DFT results

Calculations on PbZnSSe (space group Pmm2) with PET-MAD-S 1.6 (machine-learned potential) (remark: without LO-TO splitting) yield a top zone-centre optical mode of 249 cm⁻¹.
With GW (G₀W₀@PBE), we obtain for LaYIn2O6 (space group P3m1) a calculated band gap of 2.50 eV.
Calculations on C14 TiCr2 with SCAN yield a DOS near EF (about ±0.4 eV) of 0.715 states/eV per atom.
With HSE06@PBE, we obtain for ordered Sn0.5Ge0.5Se (space group Pmc21) a calculated band gap of 1.13 eV.
Calculations on Ga3AsP2O12 (space group C2) with r²SCAN yield a lattice parameter a of 8.637 angstrom, a unit-cell edge length b of 4.893 angstrom, a cell length c of 11.21 angstrom, a density of 3.770 g/cm3, a mean nearest-neighbour (NN) spacing of 1.624 angstrom and a cell angle beta (conventional cell) of 90.16 degrees.
Experimentally, PtAs2 (Pa-3) has a bulk modulus of 224 GPa (cubic pyrite, powder, synchrotron X-ray diffraction in diamond anvil cell). Calculations on PtAs2 (space group Pa-3) with MACE-MPA-0 (machine-learned potential) yield a B0 of 141 GPa.
Calculations on GeSiO4 (space group Fmmm) with r2SCAN+rVV10 (remark: doubtful: it includes the strain energy of another functional's geometry) yield a ΔHf of -2.34 eV/atom.
Calculations on ordered Sn2.5Ge1.5C (space group Cm) with PBE+D3(BJ) (remark: doubtful) yield a DOS near EF (about ±0.2 eV) of 0.121 states/eV per atom.